Calculated properties

Y3Zn9Al2 in C2/m, Cd substituting for Al, 1 in 4 by r²SCAN → lattice constant a 13.44 Å, length of lattice vector b 9.227 Å, c 4.258 Å, average distance from the dopant site to its 8 nearest neighbors 2.790 Å, change in cell volume per atom 0.984 %
trigonal Bi3 S1 Te2 in P-3m1 by r2SCAN+D3(BJ) → lattice constant a 4.321 Å, c 23.89 Å; vs experiment: a = 4.316, c = 23.43 Å (sulphotsumoite)
cubic Ca-Pt-Au compound Ca2PtAu in Fm-3m, substitutional zirconium impurity at the calcium site, 1 out of 16 by r²SCAN → lattice constant a 7.061 Å, average distance from the dopant site to its 8 nearest neighbors 2.833 Å, change in cell volume per atom -0.238 %
hexagonal Ni-Fe compound Ni3Fe in P63/mmc, substitutional manganese impurity at the iron site, 1 out of 6 by PBEsol → lattice constant a 4.948 Å, c 4.014 Å, average distance from the dopant site to its 12 nearest neighbors 2.483 Å, change in cell volume per atom 0.352 %
monoclinic Ru-Ag-Cu compound Ru2Ag3Cu3 in C2/m by PBEsol → lattice constant a 4.675 Å, length of lattice vector b 2.691 Å, c 17.74 Å, density 10.70 g/cm3, average nearest-neighbor distance 2.648 Å, average nearest-neighbor distance around Ru (CN = 12) 2.703 Å
MgCo6P4 in P-6m2 by r²SCAN → lattice constant a 6.496 Å, c 3.344 Å; vs experiment: a = 6.609, c = 3.38 Å (X-ray diffraction)
tetragonal Hf-Zr-Mo-Rh compound HfZrMoRh in P4mm by r²SCAN → lattice constant a 3.290 Å, c 6.595 Å
rhombohedral B5 Ga2 N6 P1 in R3m, substitutional carbon impurity at the nitrogen site (site 1 of 6), x_C = 16.7% by r²SCAN → lattice constant a 2.828 Å, c 50.31 Å, average distance from the dopant site to its 3 nearest neighbors 1.683 Å, change in cell volume per atom 0.575 %
cubic ZnTe (zinc telluride) in F-43m, substitutional germanium impurity at the tellurium site, 1 out of 16 by r²SCAN → lattice constant a 6.081 Å, average distance from the dopant site to its 4 nearest neighbors 2.427 Å, change in cell volume per atom -1.597 %
rhombohedral LaNiO3 (lanthanum nickel oxide) in R-3c, substitutional bromine impurity at the oxygen site, 1 out of 24 by r²SCAN → lattice constant a 5.545 Å, c 13.29 Å, average distance from the dopant site to its 2 nearest neighbors 2.230 Å, change in cell volume per atom 4.987 %
rhombohedral C1 Cr1 N1 Nb1 in R3m, substitutional tin impurity at the niobium site, 1 out of 7 by r²SCAN → lattice constant a 3.100 Å, c 14.72 Å, average distance from the dopant site to its 6 nearest neighbors 2.207 Å, change in cell volume per atom 1.416 %
hexagonal Ta3AlB8 (tantalum aluminum boride) in P6/mmm, substitutional niobium impurity at the tantalum site (site 1 of 2), 1 out of 12 by r²SCAN → lattice constant a 3.044 Å, c 13.48 Å, average distance from the dopant site to its 12 nearest neighbors 2.432 Å, change in cell volume per atom 0.072 %
orthorhombic Ag3 P1 S4 in Pmn21 by r²SCAN → lattice constant a 7.632 Å, length of lattice vector b 6.879 Å, c 6.533 Å; vs experiment: a = 7.647, b = 6.858, c = 6.506 Å (diffraction, on the paper's own axes)
chalcopyrite AgGaSe2 in I-42d, Nb substituting for Ga, 1 in 8 by r²SCAN → lattice constant a 6.013 Å, c 11.12 Å, average distance from the dopant site to its 4 nearest neighbors 2.527 Å, change in cell volume per atom 1.057 %
orthorhombic Pb3 S1 Se3 Sn1 in Pmm2 by r²SCAN → lattice constant a 4.296 Å, length of lattice vector b 6.097 Å, c 8.762 Å
YTiIr2Al in I-4m2 by r²SCAN → lattice constant a 4.020 Å, c 11.39 Å, density 9.886 g/cm3, average nearest-neighbor distance 2.652 Å, shortest interatomic distance 2.532 Å
tetragonal PtS (platinum sulfide) in P42/m, substitutional boron impurity at the platinum site (site 1 of 3), 1 out of 16 by r²SCAN → lattice constant a 6.415 Å, c 6.581 Å, average distance from the dopant site to its 4 nearest neighbors 2.105 Å, change in cell volume per atom -1.624 %
cubic Li9 N1 S3 in Pm-3m by r²SCAN → lattice constant a 5.483 Å; vs experiment: a = 5.525 Å (powder X-ray diffraction)
In4Al2NP5 in Pm, Si substituting for Al (site 2 of 2), 1 in 4 by r²SCAN → lattice constant a 6.862 Å, length of lattice vector b 3.970 Å, c 9.695 Å, average distance from the dopant site to its 4 nearest neighbors 2.322 Å, change in cell volume per atom -0.177 %
rhombohedral Y6MoO12 (yttrium molybdenum oxide) in R-3, substitutional hafnium impurity at the yttrium site, 1 out of 12 by HSE06 → lattice constant a 9.721 Å, c 9.238 Å, average distance from the dopant site to its 7 nearest neighbors 2.199 Å, change in cell volume per atom -1.364 %
rhombohedral Y5N (yttrium nitride) in R-3m, substitutional carbon impurity at the nitrogen site, 1 out of 4 by r²SCAN → lattice constant a 3.550 Å, c 44.91 Å, average distance from the dopant site to its 6 nearest neighbors 2.465 Å, change in cell volume per atom 1.097 %
trigonal Al4 In2 P3 Sb3 in P3m1, substitutional silicon impurity at the aluminum site (site 2 of 4), x_Si = 25% by r²SCAN → lattice constant a 4.248 Å, c 20.21 Å, average distance from the dopant site to its 4 nearest neighbors 2.499 Å, change in cell volume per atom -0.696 %
trigonal Ta-Nb compound Ta4Nb5 in P-3m1 by r²SCAN → lattice constant a 4.678 Å, c 8.557 Å
orthorhombic Ta-Ti-Mo-Al compound TaTiMo2Al12 in Fmmm, substitutional germanium impurity at the aluminum site (next to 8 Al and 4 Mo), 1 out of 24 by r²SCAN → lattice constant a 7.633 Å, length of lattice vector b 7.602 Å, c 16.80 Å, average distance from the dopant site to its 12 nearest neighbors 2.770 Å, change in cell volume per atom 0.333 %